Computed values

- GeTe in R-3m, #166: rVV10 volume 30.0 Å³/atom; vs experiment: GeTe (Fm-3m): volume 26.81 Å³/atom (diffraction)
- CaAl2P2 in R-3m, #166, at the lattice parameters of CaAl2As2: rSCAN calculated band gap 0.50 eV
- BaMgAg2V2O8 in P-3, #147, [1-100] axis strained uniaxially by +0.75%: PET-OMAD-S (machine-learned potential) (remark: without LO-TO splitting) highest zone-center phonon frequency 857 cm-1
- Au4InSn3 in Pmm2, #25: LDA volume 21.9 Å³/atom
- ordered GaTe0.5Se0.25S0.25 in R3m, #160: HSE06+D3 density 4.954 g/cm³, mean distance to the nearest neighbour 2.488 Å, lattice constant a 3.884 Å, lattice constant c 49.66 Å, mean distance from the Ga site to its 4 nearest neighbours 2.514 Å
- spinel CdIn2O4, -1% (110) biaxial strain: GGA-PBEsol lowest optical phonon at the zone centre (negative if imaginary) 79.00 cm⁻¹
- ZrSnBr8 in P2, #3: rVV10 formation energy -1.29 eV/atom
- Ta3W5 in Im-3m: r²SCAN density 18.36 g/cm³, mean distance to the nearest neighbour 2.779 Å, lattice constant a 6.419 Å, mean distance from the Ta site to its 8 nearest neighbours 2.779 Å